First-principles data

compound  space group  lab value  theory  calculated band gap [eV]
Th2FeSi3  #191  -  r²SCAN+rVV10  0.00
SrB2O4  #148  -  r²SCAN+rVV10  5.17
K3Sn3BiAs2  #36  -  r2SCAN  0.40
MgSnO3  #160  MgSnO3 (phase not stated): optical gap = 3.38 eV (film, direct allowed, spray-deposited from 1:1 Mg:Sn solution, annealed at 500 C, Tauc plot)  r2SCAN  1.75
PON  #46  -  r2SCAN  5.17
CuAlCl4  #112  optical gap = 4.3 eV (powder, diffuse reflectance edge)  HSE06  4.56
InSbTe3  P3m1  -  HSE06  0.00
K2Li(BF4)3  #165  -  r²SCAN+rVV10  8.69
Na3V5O14  #157  -  HSE06  3.64
CaTiGeO5  #9  -  G0W0 with spin-orbit coupling  5.15
ZrBeSi  #194  -  r²SCAN+rVV10  0.00
TlY2GaS4  #166  -  DD-r²SCANH with spin-orbit coupling  1.98
GeSiBr  #164  -  HSE06 with spin-orbit coupling  1.59
Lu3Ge2F17  #2  -  r2SCAN  5.63
SrPO3F  P21/c  -  HSE06  6.95
SrAg4Bi2  R-3m  -  HSE06  0.00